{"compound": "ordered Cd₀.₂Hg₀.₄Zn₀.₄Te", "space_group": "Imm2", "system": "neutral native Hg interstitial (Hgᵢ), 30-site supercell", "method": "DFT-PBEsol", "largest shift of a host atom [Å]": 0.189}
{"compound": "Sn₃Si₂GeO₁₂", "space_group": "P2", "method": "rigid-ion Morse (force field)", "volume [Å³ per atom]": 15}
{"compound": "TiWO₄ (010)", "space_group": "Cmmm", "system": "13.7 Å thick layer", "method": "DFT-PBEsol", "density of states within about 0.2 eV of the Fermi level [states/eV per atom]": 0.622}
{"compound": "MoNbSe₄", "space_group": "P6̄m2", "system": "neutral Mo antisite on the Nb site (Mo_Nb), 24-site supercell", "method": "rev-vdW-DF2", "density of states within about 0.4 eV of the Fermi level [states/eV per atom]": 0.388}
{"compound": "TiW", "space_group": "Cmmm", "system": "(010) surface, 9.0 Å film", "method": "WC", "theoretical band gap [eV]": 0.0}
{"compound": "beta-iron monoboride", "space_group": "Pnma", "method": "DFT-PBE", "lattice constant a [Å]": 5.443, "lattice constant b [Å]": 2.948, "lattice constant c [Å]": 4.004, "density [g/cm³]": 6.891, "mean distance to the nearest neighbour [Å]": 1.968, "shortest distance between two atoms [Å]": 1.792, "measured": "a = 5.51, b = 2.95, c = 4.06 Å (powder, room-temperature XRD, on the paper's own axes), density = 6.75 g/cm³"}
{"compound": "Ti₅HfN₆ (100)", "space_group": "C2/m", "system": "4.5 Å thick layer", "method": "MACE-MPA-0 (machine-learned potential)", "surface energy [J/m²]": 2.8}
{"compound": "ruthenium dioxide (100)", "space_group": "P4₂/mnm", "system": "4.5 Å thick layer", "method": "DFT-PBEsol", "density of states within about 0.2 eV of the Fermi level [states/eV per atom]": 0.931}